First-principles data

Task: estimate the revPBE result for rhombohedral chromium(III) fluoride (CrF₃) (R-3c).
Answer: local spin moment on Cr 2.36 μ_B
Measurements on it find an ordered moment of 3 μB (for Cr, 4.2 K).

Q: What does revPBE give for tetragonal Cr₅Ge₃ (I4/mcm)?
A: The local spin moment on Cr is 1.85 μ_B.

Task: estimate the DFT (LDA) result for A15 GaCr₃ (Pm-3n).
Answer: local spin moment on Cr 0.00 μ_B

Task: estimate the HSE06+D3 result for rhombohedral barium chromate(V) (Ba₃Cr₂O₈) (R-3m).
Answer: local spin moment on Cr 0.75 μ_B

Q: What does vdW-DF2 give for monoclinic chromium(III) chloride (CrCl₃) (C2/m)?
A: The local spin moment on Cr is 2.69 μ_B.
Measurements on CrCl3 (vacancy-ordered CdCl2 type) find an ordered moment of 3 μB (for Cr).

Task: estimate the PBE+D3 result for orthorhombic chromium diantimonide (CrSb₂) (Pnnm) (remark: D3 may have made this false).
Answer: local spin moment on Cr 2.46 μ_B
Experimentally, it has an ordered moment of 1.94 μB (marcasite, for Cr, neutron diffraction).

Q: What does SCAN give for rhombohedral chromium(III) sulfate (Cr₂(SO₄)₃) (R-3)?
A: The local spin moment on Cr is 2.39 μ_B.

Task: estimate the BEEF-vdW result for orthorhombic chromium monoboride (CrB) (Cmcm).
Answer: local spin moment on Cr 0.00 μ_B

Task: estimate the r2SCAN0 result for SmCrO3 (Pnma) (remark: 4f moments left out).
Answer: local spin moment on Cr 2.42 μ_B

Task: estimate the AM05 result for monoclinic chromium(II) sulfide.
Answer: local spin moment on Cr 1.73 μ_B
In the lab, it shows an ordered moment of 3.4 μB (for Cr, 77 K).

Task: estimate the rVV10 result for C15 Cr₂Zr.
Answer: local spin moment on Cr 0.00 μ_B

Q: What does HSE06+D3 give for cubic Cr₂₃C₆ (Fm-3m)?
A: The local spin moment on Cr is 3.53 μ_B.

Task: estimate the B3LYP result for NaCrSi2O6 (C2/c).
Answer: local spin moment on Cr 2.43 μ_B
Measurements on NaCrSi2O6 (C2/c) find an ordered moment of 2.3 μB (for Cr).

Q: What does r2SCAN+D3 give for ZnCr2Se4 (Fd-3m) (remark: D3 may have made this false)?
A: The local spin moment on Cr is 2.90 μ_B.
In experiments on it, the ordered moment is 3.04 μB (for Cr, at 1.5 K, by neutron diffraction, on a powder).

Task: estimate the BEEF-vdW result for α-chromia.
Answer: local spin moment on Cr 2.33 μ_B
In the lab, it shows an ordered moment of 2.8 μB (corundum, for Cr, neutron diffraction).

Task: estimate the DFT (r2SCAN) result for cubic Cr₂Ca₃Si₃O₁₂ (Ia-3d).
Answer: local spin moment on Cr 2.44 μ_B

Q: What does r2SCAN+rVV10 give for rock-salt CrN (Fm-3m)?
A: The local spin moment on Cr is 2.31 μ_B.
Measurements on CrN (Fm-3m) find an ordered moment of 2.4 μB (for Cr, in the orthorhombic phase below the Néel point, by neutron diffraction).

Task: estimate the DFT (PBEsol) result for CrAs (Pnma).
Answer: local spin moment on Cr 1.75 μ_B and local spin moment on As 0.01 μ_B
When it is measured, the ordered moment is 1.7 μB (for Cr, by neutron diffraction).

Q: What does r2SCAN+rVV10 give for Cr7C3 (Pnma)?
A: The local spin moment on Cr is 1.11 μ_B.

Task: estimate the optB88-vdW result for cubic mercury chromium sulfide (HgCr₂S₄) (Fd-3m).
Answer: local spin moment on Cr 2.72 μ_B
In the lab, it shows an ordered moment of 2.71 μB (for Cr, 4.2 K).

Task: estimate the rVV10 result for CrBr3 (R-3).
Answer: local spin moment on Cr 2.77 μ_B
Experiment gives it an ordered moment of 2.83 μB (rhombohedral BiI3 type, for Cr, polarized neutron diffraction).

Q: What does rVV10 give for spinel cadmium chromium sulfide?
A: The local spin moment on Cr is 2.70 μ_B.
Experimentally, it has an ordered moment of 3 μB (normal cubic spinel, single crystal, for Cr, 2 K, SQUID magnetometry).

Q: What does BEEF-vdW give for AlB2-type chromium diboride (P6/mmm)?
A: The local spin moment on Cr is 1.37 μ_B.
When it is measured, the ordered moment is 0.5 μB (hexagonal C32 (AlB2-type), single crystal, for Cr, neutron scattering).

Q: What does r2SCAN+D4 give for rhombohedral Cr₂Sr₃O₈ (R-3m)?
A: The local spin moment on Cr is 0.75 μ_B.